{"formula": "Cd3STe2", "sg": "I-4m2, No. 119", "xc": "HSE06", "theoretical band gap [eV]": 1.4}
{"formula": "CoNiSi4 (cobalt nickel silicide)", "sg": "R-3m, No. 166", "case": "+1.5% uniaxial strain parallel to [11-20]", "xc": "PBE", "theoretical band gap [eV]": 0.0}
{"formula": "BeHg2Cd2Te5 (beryllium mercury cadmium telluride)", "sg": "R3m, No. 160", "xc": "r²SCAN", "theoretical band gap [eV]": 0.3}
{"formula": "Ca2TiRuO6", "sg": "I4/m", "xc": "PBEsol", "theoretical band gap [eV]": 0.0}
{"formula": "Ba4BiAsSb2O12", "sg": "I4/mmm, No. 139", "xc": "PBEsol+D3", "theoretical band gap [eV]": 0.0}
{"formula": "tetradymite-type Sb2SeTe2", "case": "-1.5% uniaxial strain parallel to [11-20]", "xc": "PBE+D3(BJ)", "theoretical band gap [eV]": 0.0, "measured": "unstrained Sb2SeTe2 (R-3m): band gap = 0.34 eV (296 K, optical transmission)"}
{"formula": "YInGa2Al2As6", "sg": "Cm, No. 8", "xc": "PBEsol", "theoretical band gap [eV]": 0.6}
{"formula": "Sn2S3Se", "case": "sheet", "xc": "HSE06@PBE", "theoretical band gap [eV]": 1.8}
{"formula": "LiCSe2", "sg": "P21/c, No. 14", "xc": "HSE06@PBE", "theoretical band gap [eV]": 1.3}
{"formula": "wurtzite SiGe", "sg": "P63mc, No. 186", "case": "under biaxial strain of -2.4% in the (0001) plane", "xc": "GW (G0W0 from PBE)", "theoretical band gap [eV]": 0.7, "measured": "Si0.5Ge0.5 (alloy, amorphous): optical gap = 1.43 eV (film, hydrogenated a-Si,Ge:H, about 50 at.% Ge, magnetron sputtered, Tauc plot)"}
{"formula": "AuNiPdSn intermetallic", "sg": "P3m1, No. 156", "case": "under biaxial strain of -1.2% in the (11-20) plane", "xc": "PBEsol", "theoretical band gap [eV]": 0.0}
{"formula": "antifluorite K2Te", "case": "[001], [110] shear strain component = +3.6%", "xc": "HSE06@PBE", "theoretical band gap [eV]": 2.8}
{"formula": "L12 PdCu3", "case": "starting from the Pm-3m structure", "xc": "r²SCAN", "theoretical band gap [eV]": 0.0, "measured": "PdCu3 (Fm-3m): band gap = 0 eV (a metal, no gap)"}
{"formula": "Sr2TiSnO6 (strontium titanium tin oxide)", "sg": "I4/m, No. 87", "xc": "PBEsol", "theoretical band gap [eV]": 3.1}
{"formula": "Heusler LaCu2In", "case": "-3% uniaxial strain parallel to [111]", "xc": "PBEsol", "theoretical band gap [eV]": 0.0}
{"formula": "KNbO3", "sg": "Pm-3m", "case": "+1% biaxial strain in the (001) plane", "xc": "GW (G0W0 from LDA)", "theoretical band gap [eV]": 2.5}
{"formula": "SrBr2 (strontium bromide)", "sg": "P42/mnm, No. 136", "xc": "AM05", "theoretical band gap [eV]": 4.8}
{"formula": "SbGa2P2As", "sg": "Imm2, No. 44", "case": "under biaxial strain of -1% in the (100) plane", "xc": "PBE", "theoretical band gap [eV]": 0.0}
{"formula": "TaWCN", "sg": "P3m1", "xc": "LDA", "theoretical band gap [eV]": 0.0}
{"formula": "Fe3PdB2 (iron palladium boride)", "sg": "Fmm2, No. 42", "xc": "PBE", "theoretical band gap [eV]": 0.0}
{"formula": "LuNbO4 (lutetium niobium oxide)", "sg": "P21, No. 4", "xc": "PBE0@PBE", "theoretical band gap [eV]": 5.6}
{"formula": "MoS2", "case": "sheet, +2.4% biaxial strain in its plane", "xc": "HSE06@PBE", "theoretical band gap [eV]": 1.9}
{"formula": "ZrSiC2", "sg": "P63mc, No. 186", "xc": "r2SCAN+D3(BJ)", "theoretical band gap [eV]": 1.1}
{"formula": "BeMn2S2Se", "sg": "P3m1", "case": "on the lattice of BeZn2S2Se", "xc": "r²SCAN", "theoretical band gap [eV]": 0.0}
{"formula": "Ge2SSe", "case": "sheet, +4.8% biaxial strain in its plane", "xc": "PBE", "theoretical band gap [eV]": 1.6}
{"formula": "hexagonal ZnTe", "sg": "P63mc, No. 186", "xc": "PBE", "theoretical band gap [eV]": 1.2, "measured": "ZnTe (P63mc): band gap = 2.3 eV (nanostructure, micro-photoluminescence of single nanowires at room temperature)"}
{"formula": "Li4Cl3Br", "sg": "C2/m", "case": "+3% biaxial strain in the (001) plane", "xc": "GW (G0W0 from PBEsol)", "theoretical band gap [eV]": 7.8}
{"formula": "Ag2In2Si (silver indium silicide)", "sg": "Cm, No. 8", "case": "at 16 GPa", "xc": "PBE", "theoretical band gap [eV]": 0.0}
{"formula": "HfTi2Se6 (hafnium titanium selenide)", "case": "atomically thin sheet, fixed HfZr2Se6 cell", "xc": "PBEsol", "theoretical band gap [eV]": 0.2}
{"formula": "wurtzite AlSb", "sg": "P63mc", "xc": "HSE06@PBE", "theoretical band gap [eV]": 1.7, "measured": "AlSb (F-43m): band gap = 1.6 eV"}
{"formula": "LaCN2Cl", "sg": "P21/m, No. 11", "xc": "HSE06", "theoretical band gap [eV]": 4.7}
{"formula": "Y3BiO4Se2", "sg": "Amm2", "xc": "PBE0@PBE", "theoretical band gap [eV]": 3.3}